Calculated properties

According to PBEsol, GeSi2C3 (Cm) has a lattice constant a of 20.49 Å, a lattice constant b of 2.576 Å, a lattice constant c of 6.042 Å, a density of 3.592 g/cm³, a mean distance to the nearest neighbour of 1.734 Å and a β of the conventional cell of 107.1 °.
At the PBE level, AlCu$_{2}$Ni (#10) (-0.5% biaxial strain in the (001) plane) shows a lattice constant a of 4.207 Å, a lattice constant b of 2.716 Å, a lattice constant c of 4.375 Å, a density of 7.317 g/cm³, a mean distance to the nearest neighbour of 2.504 Å and a shortest distance from Ni to its first shell of neighbours of 2.504 Å.
At the r2SCAN level, C$_{6}$Ta$_{5}$Ti (#12) (-3% biaxial strain in the (001) plane) shows a lattice constant a of 15.84 Å, a lattice constant b of 3.055 Å, a lattice constant c of 5.527 Å, a density of 13.42 g/cm³, a mean distance to the nearest neighbour of 2.182 Å and a shortest distance from Ti to its first shell of neighbours of 2.174 Å.
According to PBEsol, F$_{6}$KMg$_{2}$Rb (#123) has a lattice constant a of 4.020 Å, a lattice constant c of 8.040 Å, a density of 3.670 g/cm³, a mean distance to the nearest neighbour of 2.169 Å, a shortest distance from K to its first shell of neighbours of 2.813 Å and a longest distance from K to its first shell of neighbours of 2.843 Å.
According to PBEsol, Sc4InN5 (R-3m) has a lattice constant a of 3.198 Å, a lattice constant c of 38.85 Å, a density of 5.280 g/cm³, a mean distance to the nearest neighbour of 2.244 Å, a shortest distance from N to its first shell of neighbours of 2.223 Å and a longest distance from N to its first shell of neighbours of 2.302 Å.
At the r2SCAN level, N$_{2}$TaTi (#156) (+1.6% biaxial strain in the (0001) plane) shows a lattice constant a of 3.236 Å, a lattice constant c of 5.632 Å, a density of 8.349 g/cm³, a mean distance to the nearest neighbour of 1.980 Å, a shortest distance from Ta to its first shell of neighbours of 2.017 Å and a longest distance from Ta to its first shell of neighbours of 2.117 Å.
At the PBE level, Al$_{4}$Ni$_{3}$ (#12) (+0.5% uniaxial strain along [001]) shows a lattice constant a of 11.36 Å, a lattice constant b of 3.880 Å, a lattice constant c of 4.824 Å, a density of 4.659 g/cm³, a mean distance to the nearest neighbour of 2.419 Å and a shortest distance from Ni to its first shell of neighbours of 2.400 Å.
According to PBE+D3(BJ), AlB$_{3}$N$_{4}$ (#44) (at 3 GPa) has a lattice constant a of 2.630 Å, a lattice constant b of 11.91 Å, a lattice constant c of 4.695 Å, a density of 2.607 g/cm³, a mean distance to the nearest neighbour of 1.495 Å and a shortest distance from Al to its first shell of neighbours of 1.656 Å.
At the PBE+U level, Fe$_{4}$In$_{2}$O$_{9}$ (#55) shows a lattice constant a of 8.461 Å, a lattice constant b of 8.620 Å and a lattice constant c of 6.378 Å.
At the PBEsol level, Pd7Se2 (P21/c) (-3.6% biaxial strain in the (010) plane) shows a lattice constant a of 5.331 Å, a lattice constant b of 5.629 Å, a lattice constant c of 9.018 Å, a density of 11.10 g/cm³, a mean distance to the nearest neighbour of 2.462 Å and a shortest distance from Se to its first shell of neighbours of 2.441 Å. When Pd7Se2 (P21/c) is measured, a = 5.495, b = 5.37, c = 9.441 Å (diffraction, on the paper's own axes).
According to PBE, ordered Zr$_{0.25}$Hf$_{0.75}$O$_{2}$ (#115) has a lattice constant a of 4.024 Å, a lattice constant c of 10.66 Å, a density of 7.260 g/cm³ and a mean distance to the nearest neighbour of 2.077 Å.
According to PBE, GeSi$_{2}$ (#8) has a lattice constant a of 14.61 Å, a lattice constant b of 3.922 Å, a lattice constant c of 9.377 Å, a density of 3.313 g/cm³, a mean distance to the nearest neighbour of 2.389 Å and a β of the conventional cell of 106.0 °.
According to r2SCAN, alpha-TiO (C2/m) has a lattice constant a of 9.321 Å, a lattice constant b of 4.136 Å, a lattice constant c of 5.844 Å, a density of 4.933 g/cm³, a mean distance to the nearest neighbour of 2.043 Å and a β of the conventional cell of 107.4 °. As measured, it has a = 9.342 Å (polycrystal, powder XRD, on the paper's own axes) and a density of 4.93 g/cm³ (α, monoclinic, theoretical density).
According to PBE, Li2BiSbO6 (P4/m) (at 3 GPa) has a lattice constant a of 5.490 Å, a lattice constant c of 4.031 Å, a density of 6.022 g/cm³, a mean distance to the nearest neighbour of 2.077 Å, a shortest distance from Li to its first shell of neighbours of 2.382 Å and a longest distance from Li to its first shell of neighbours of 2.382 Å.
According to r2SCAN, BaHfO$_{6}$SnSr (#47) (+0.8% uniaxial strain along [010]) has a lattice constant a of 4.128 Å, a lattice constant b of 5.858 Å, a lattice constant c of 5.811 Å, a density of 7.305 g/cm³, a mean distance to the nearest neighbour of 2.227 Å and a shortest distance from O to its first shell of neighbours of 2.054 Å.
According to rev-vdW-DF2, O$_{3}$PbSn$_{2}$ (#129) (-1.5% uniaxial strain along [001]) has a lattice constant a of 3.905 Å, a lattice constant c of 14.65 Å, a density of 7.326 g/cm³, a mean distance to the nearest neighbour of 2.267 Å, a shortest distance from O to its first shell of neighbours of 2.257 Å and a longest distance from O to its first shell of neighbours of 2.314 Å.
At the rVV10 level, GaB3N2P2 (Pmm2) (at 4 GPa) shows a lattice constant a of 3.065 Å, a lattice constant b of 6.234 Å, a lattice constant c of 5.347 Å, a density of 3.122 g/cm³, a mean distance to the nearest neighbour of 1.610 Å and a shortest distance from P to its first shell of neighbours of 1.795 Å.
At the r2SCAN level, Al$_{2}$Li$_{3}$ (#166) (+3.6% biaxial strain in the (11-20) plane) shows a lattice constant a of 4.555 Å, a density of 1.447 g/cm³, a mean distance to the nearest neighbour of 2.743 Å, a shortest distance from Al to its first shell of neighbours of 2.705 Å, a longest distance from Al to its first shell of neighbours of 3.341 Å and a strain normal to the (11-20) plane of -0.429 %. Experiment gives unstrained Al2Li3 (R-3m) a = 4.482, c = 14.18 Å (powder X-ray diffraction).
According to PBEsol, CoNi$_{2}$Si$_{6}$ (#71) (-0.5% biaxial strain in the (001) plane) has a lattice constant a of 3.763 Å, a lattice constant b of 5.305 Å, a lattice constant c of 11.39 Å, a density of 5.036 g/cm³, a mean distance to the nearest neighbour of 2.298 Å and a shortest distance from Si to its first shell of neighbours of 2.293 Å.
According to r2SCAN, a sheet of SnCdSe2 (+1.5% uniaxial strain along a shortest lattice vector) has a lattice constant a of 4.087 Å, a lattice constant b of 11.18 Å, a mean distance to the nearest neighbour of 2.633 Å, a height between the outermost atoms of 3.347 Å, a shortest distance from Se to its first shell of neighbours of 2.604 Å and a longest distance from Se to its first shell of neighbours of 2.822 Å.
According to PBE, Ag2CuSn (Pmm2) (-1% biaxial strain in the (001) plane) has a lattice constant a of 4.671 Å, a lattice constant b of 5.927 Å, a lattice constant c of 5.135 Å, a density of 9.297 g/cm³, a mean distance to the nearest neighbour of 2.873 Å and a shortest distance from Cu to its first shell of neighbours of 2.865 Å.
According to PBE, SrCaTi2O6 (P4/mmm) has a lattice constant a of 3.916 Å, a lattice constant c of 7.828 Å, a density of 4.419 g/cm³ and a mean distance to the nearest neighbour of 2.112 Å.
According to PBEsol, Co$_{5}$Fe$_{3}$Pt$_{8}$ (#38) has a lattice constant a of 2.663 Å, a lattice constant b of 5.345 Å, a lattice constant c of 29.52 Å, a density of 15.99 g/cm³ and a mean distance to the nearest neighbour of 2.632 Å.
According to PBEsol, AlF$_{4}$Tl (#140) has a lattice constant a of 5.088 Å, a lattice constant c of 12.70 Å, a density of 6.207 g/cm³, a mean distance to the nearest neighbour of 1.986 Å and a shortest distance from Tl to another atom of 2.900 Å. When it is measured, a = 5.142, c = 12.807 Å (diffraction). When AlF4Tl (tetragonal, P4/mmm) is measured, the density is 6.09 g/cm³.
According to PBEsol, N$_{5}$Sc$_{3}$Y$_{2}$ (#71) has a lattice constant a of 3.263 Å, a lattice constant b of 4.656 Å, a lattice constant c of 16.39 Å, a density of 5.105 g/cm³ and a mean distance to the nearest neighbour of 2.275 Å.
According to PBEsol, Al$_{2}$GaInN$_{4}$ (#111) (-0.8% uniaxial strain along [001]) has a lattice constant a of 4.575 Å, a lattice constant c of 4.510 Å, a density of 5.181 g/cm³, a mean distance to the nearest neighbour of 1.943 Å, a shortest distance from Al to its first shell of neighbours of 1.911 Å and a longest distance from Al to its first shell of neighbours of 1.911 Å.
According to PBE, NaYC2O6 (C2) (+1.6% uniaxial strain along [100]) has a lattice constant a of 7.109 Å, a lattice constant b of 5.094 Å, a lattice constant c of 7.498 Å, a density of 3.059 g/cm³, a mean distance to the nearest neighbour of 1.509 Å and a shortest distance from Na to its first shell of neighbours of 2.389 Å.
According to LDA, SnSi2O6 (C222) has a lattice constant a of 5.183 Å, a lattice constant b of 9.475 Å, a lattice constant c of 5.846 Å, a density of 3.134 g/cm³ and a mean distance to the nearest neighbour of 1.644 Å.
At the PBE level, MnN$_{2}$V (#166) shows a lattice constant a of 2.894 Å, a lattice constant c of 14.45 Å, a density of 6.366 g/cm³, a mean distance to the nearest neighbour of 2.056 Å, a shortest distance from V to its first shell of neighbours of 2.066 Å and a longest distance from V to its first shell of neighbours of 2.066 Å.
According to PBEsol, C$_{3}$Ta$_{2}$V (#71) has a lattice constant a of 3.079 Å, a lattice constant b of 4.361 Å, a lattice constant c of 9.213 Å, a density of 12.05 g/cm³ and a mean distance to the nearest neighbour of 2.154 Å.
According to PBE, CSi (#44) (-1.5% biaxial strain in the (001) plane) has a lattice constant a of 3.063 Å, a lattice constant b of 15.11 Å, a lattice constant c of 4.653 Å, a density of 3.092 g/cm³, a mean distance to the nearest neighbour of 1.765 Å and a shortest distance from C to its first shell of neighbours of 1.615 Å. Measurements on unstrained CSi (hexagonal, P63mc) find a density of 3.21 g/cm³ (293 K).
According to PBEsol, As$_{2}$TiW (#44) (-0.5% biaxial strain in the (010) plane) has a lattice constant a of 3.312 Å, a lattice constant b of 3.407 Å, a lattice constant c of 11.34 Å, a density of 9.904 g/cm³, a mean distance to the nearest neighbour of 2.532 Å and a shortest distance from As to its first shell of neighbours of 2.524 Å.